Computed values

BaCa$_4$Te$_5$ in C2/m
functional: r²SCAN+rVV10
Pugh's ductility index (B/G): 1.60
longitudinal elastic wave velocity (v$_l$): 3.96 km s⁻¹
shear-wave speed c$_s$: 2.32 km s⁻¹
Debye velocity: 2.57 km s⁻¹
Debye characteristic temperature: 236 K
minimum lattice thermal conductivity: 0.45 W/m·K

LaNi$_4$Sn$_{12}$ in Im$\bar{3}$
functional: DFT-r2SCAN
remark: metallic, and in good metals electrons carry most of the heat
Pugh's ductility index (B/G): 2.54
longitudinal elastic wave velocity (v$_l$): 3.99 km s⁻¹
shear-wave speed c$_s$: 2.03 km s⁻¹
Debye velocity: 2.27 km s⁻¹
Debye characteristic temperature: 239 K
minimum lattice thermal conductivity: 0.56 W/m·K

FeIr4Zn2Sn in P4/mmm
functional: DFT-r2SCAN
remark: metallic, and in good metals electrons carry most of the heat
Pugh's ductility index (B/G): 2.41
longitudinal elastic wave velocity (v$_l$): 4.85 km s⁻¹
shear-wave speed c$_s$: 2.51 km s⁻¹
Debye velocity: 2.81 km s⁻¹
Debye characteristic temperature: 344 K
minimum lattice thermal conductivity: 0.93 W/m·K

LaFe$_2$Al$_9$ in P6/mmm
functional: DFT-r2SCAN
remark: metallic, and in good metals electrons carry most of the heat
Pugh's ductility index (B/G): 1.61
longitudinal elastic wave velocity (v$_l$): 6.56 km s⁻¹
shear-wave speed c$_s$: 3.82 km s⁻¹
Debye velocity: 4.24 km s⁻¹
Debye characteristic temperature: 488 K
minimum lattice thermal conductivity: 1.2 W/m·K

MoAs$_2$O$_7$ in P2$_1$/c
functional: r²SCAN+U+rVV10
Pugh's ductility index (B/G): 1.63
longitudinal elastic wave velocity (v$_l$): 3.60 km s⁻¹
shear-wave speed c$_s$: 2.09 km s⁻¹
Debye velocity: 2.32 km s⁻¹
Debye characteristic temperature: 287 K
minimum lattice thermal conductivity: 0.75 W/m·K

CsSnSb in P6$_3$mc
functional: r²SCAN+rVV10
Pugh's ductility index (B/G): 1.75
longitudinal elastic wave velocity (v$_l$): 2.93 km s⁻¹
shear-wave speed c$_s$: 1.67 km s⁻¹
Debye velocity: 1.85 km s⁻¹
Debye characteristic temperature: 160 K
minimum lattice thermal conductivity: 0.29 W/m·K

Cu$_3$MnO$_6$ in Cmmm
functional: r²SCAN+U
Pugh's ductility index (B/G): 2.89
longitudinal elastic wave velocity (v$_l$): 6.85 km s⁻¹
shear-wave speed c$_s$: 3.33 km s⁻¹
Debye velocity: 3.74 km s⁻¹
Debye characteristic temperature: 519 K
minimum lattice thermal conductivity: 1.6 W/m·K

B1 RbCl
functional: r²SCAN+rVV10
Pugh's ductility index (B/G): 2.14
longitudinal elastic wave velocity (v$_l$): 3.25 km s⁻¹
shear-wave speed c$_s$: 1.74 km s⁻¹
Debye velocity: 1.95 km s⁻¹
Debye characteristic temperature: 177 K
minimum lattice thermal conductivity: 0.35 W/m·K
experiment: longitudinal speed of sound = 3.07 km/s (rock salt, 300 K, Hill average of single-crystal elastic constants, ultrasonic pulse), transverse speed of sound = 1.657 km/s (NaCl structure, polycrystal, derived from elastic constants and density, VRH average), Debye temperature = 169 K (from elastic constants at 4.2 K)